Crystal  Symmetry  System  Functional  Result  observed
TiAl2  I4/mmm  -  PW91  electronic density of states near the Fermi level (within about 0.2 eV) 0.517 states/eV per atom; Fermi velocity averaged over the Fermi surface 4.604 10⁵ m/s  -
rock salt AgCl  -  2 GPa  LDA  K0 80 GPa  AgCl (Fm-3m) at ambient pressure: bulk modulus 43.4 GPa (295 K, from elastic constants)
antiperovskite Sr3NSb  Pm-3m  +0.8% biaxial strain in the (111) plane  HSE  calculated minimum vertical band gap 0.936 eV  unstrained Sr3NSb (Pm-3m): band gap 1.15 eV (powder, diffuse reflectance)
Al3NP2  P3m1  +1.6% (11-20) biaxial strain, out-of-plane dimension fixed  r²SCAN  mean nearest-neighbour (NN) spacing 2.143 angstrom; distance from nitrogen to the closest atom in its first coordination shell 1.907 angstrom; largest N–ligand distance in the first coordination shell 2.224 angstrom  -
BaPbSe2  P4/mmm  -  LDA  volume per atom 31.0 Å³ per atom  -
fluorite-type CoSi2  Fm-3m  -  r²SCAN  electronic density of states near the Fermi level (within about 0.2 eV) 0.321 states/eV per atom; Fermi velocity averaged over the Fermi surface 7.894 10⁵ m/s; free-carrier plasma energy averaged over all directions 6.588 eV; ρ0λ averaged over transport directions 9.235 10⁻¹⁶ Ω m²  plasma energy 5.8 eV (optical)
rock-salt InN  Fm-3m  -  r²SCAN  volume per atom 12.7 Å³ per atom  InN (P63mc): volume 15.39 Å³/atom (diffraction)
CuRu3Al2  P-3m1  -  GGA-PBEsol  electronic density of states near the Fermi level (within about 0.2 eV) 1.071 states/eV per atom; polycrystalline shear modulus in the Voigt-Reuss-Hill approximation 107.2 GPa; Young's modulus (Voigt–Reuss–Hill average) 278.0 GPa; stiffness matrix element C11 407.9 GPa; stiffness matrix element C12 156.1 GPa; stiffness matrix element C13 117.3 GPa  -
2H-SiC  P63mc  -  GGA-PBEsol  polycrystalline shear modulus in the Voigt-Reuss-Hill approximation 185.3 GPa; Young's modulus (Voigt–Reuss–Hill average) 434.9 GPa; stiffness matrix element C11 504.4 GPa; stiffness matrix element C12 110.0 GPa; stiffness matrix element C13 55.51 GPa  SiC (phase not stated): shear modulus 186 GPa, Young's modulus 440 GPa (ceramic, fully dense)
LaB6  Pm-3m  -  GGA-PBEsol  Voigt-Reuss-Hill Poisson ratio ν_VRH 0.203; polycrystalline longitudinal sound velocity 8.655 km/s; aggregate shear-wave velocity VS 5.285 km/s; Debye characteristic temperature from elastic data 804.7 K  Poisson's ratio 0.2, Debye temperature 404 K (298 K, from elastic constants, derived from measured elastic constants)
CsAu  Pm-3m  under uniaxial strain of -1.2% in the [001] direction  PBEsol+D3  calculated minimum vertical band gap 1.166 eV  -
antifluorite Na2O  -  -  GGA-PBE  volume per atom 14.7 Å³ per atom  volume 14.25 Å³/atom (diffraction)